Within r²SCAN-L, orthorhombic Ag2 Al1 Ba1 Sn1 (Imm2, #44) is found to have a DOS near E_F (about ±0.2 eV) of 0.420 states/eV per atom.
Within TM, Cu3Au-type TaIr3 (P = 2 GPa) is found to have a DOS near E_F (about ±0.2 eV) of 0.330 states/eV per atom and an average Fermi velocity of 6.366 10⁵ m/s.
Within r²SCAN+SOC, monoclinic C1 Ge3 Hf1 Si2 Sn1 (Cm, #8) is found to have a DOS near E_F (about ±0.2 eV) of 0.093 states/eV per atom.
Within PBEsol, hexagonal rhodium (Rh) (P6_3/mmc, #194) (ε_biax = +2% in the (0001) plane, all other strains zero) is found to have a DOS near E_F (about ±0.2 eV) of 1.568 states/eV per atom, an average Fermi velocity of 3.909 10⁵ m/s, a direction-averaged Drude plasma frequency of 7.832 eV, an ab-plane unscreened plasma frequency of 7.784 eV, a c-axis Drude plasma frequency of 7.926 eV and a direction-averaged resistivity scaling figure of merit (ρ_0λ) of 4.083 10⁻¹⁶ Ω m². Experimentally, Rh (Fm-3m) has a product of resistivity and mean free path of 4.5 10⁻¹⁶ Ω m² (film, by Fuchs' model, Fuchs-Sondheimer fit of resistivity against thickness). Experimentally, unstrained Rh (Fm-3m) has a plasma energy of 5.19 eV (from infrared Drude fit, optical) and a plasma energy of 4.16 eV (from infrared Drude fit, optical).
monoclinic Co1 Mn1 P4 (P2/m, #10) (using the MnRuP4 cell parameters) was studied in PBEsol+SOC, where its DOS near E_F (about ±0.2 eV) equals 0.374 states/eV per atom, its largest local magnetic moment (spin contribution) equals 0.605 μB and its maximum absolute m_orb over all atomic sites equals 0.007 μB.
L12 PtCu3 was studied in LDA, where its DOS near E_F (about ±0.2 eV) equals 0.493 states/eV per atom and its average Fermi velocity equals 5.498 10⁵ m/s.
tetragonal Ba1 C2 Fe2 (I4/mmm, #139) (-3% (001) biaxial strain) was studied in revTPSS, where its DOS near E_F (about ±0.2 eV) equals 0.896 states/eV per atom.
hexagonal Ag3 Cu2 Mg3 (P-62m, #189) (using the Mg3Pd2Ag3 cell parameters) was studied in TPSS, where its DOS near E_F (about ±0.2 eV) equals 0.325 states/eV per atom.
Within rVV10, tetragonal Ru1 Ta1 V1 W1 (P4mm, #99) (uniaxial strain ∥ [110]: -3%) is found to have a DOS near E_F (about ±0.2 eV) of 0.538 states/eV per atom, an average Fermi velocity of 3.195 10⁵ m/s, a strain energy per atom of 11.51 meV/atom and an axial stress under uniaxial loading (tensile positive) of -7.692 GPa.
Within r²SCAN, orthorhombic In4 N3 Sb1 (Pmm2, #25) is found to have a DOS near E_F (about ±0.2 eV) of 0.166 states/eV per atom.
orthorhombic Al1 Co1 Ru1 (Cmcm, #63) (-1.6% (001) biaxial strain) was studied in HSE12, where its DOS near E_F (about ±0.2 eV) equals 0.250 states/eV per atom, its electron spin polarization in an energy window around E_F equals -7.19 %, its largest local magnetic moment (spin contribution) equals 2.300 μB, its strain energy per atom equals 8.339 meV/atom and its mean in-plane normal stress in the tension-positive convention equals -6.575 GPa.
tetragonal Ag1 Cd1 Ti4 (P4/mmm, #123) was studied in AM05, where its DOS near E_F (about ±0.2 eV) equals 0.771 states/eV per atom.
Within MS-B86bl, orthorhombic Ca1 Ge2 Sc1 (Amm2, #38) (using the YScGe2 cell parameters) is found to have a DOS near E_F (about ±0.2 eV) of 0.568 states/eV per atom and an average Fermi velocity of 3.835 10⁵ m/s.
Ta2WGeSi5 (C2) was studied in HSE06, where its DOS near E_F (about ±0.2 eV) equals 0.161 states/eV per atom.
tetragonal As1 Cu4 (I4/m, #87) (uniaxial strain ∥ [110]: -1.2%) was studied in r²SCAN, where its DOS near E_F (about ±0.2 eV) equals 0.285 states/eV per atom, its strain energy per atom equals 0.462 meV/atom and its axial stress under uniaxial loading (tensile positive) equals -1.023 GPa.
tetragonal Cu1 Rh1 Zn2 (P4mm, #99) was studied in TPSS, where its DOS near E_F (about ±0.2 eV) equals 0.420 states/eV per atom and its average Fermi velocity equals 5.369 10⁵ m/s.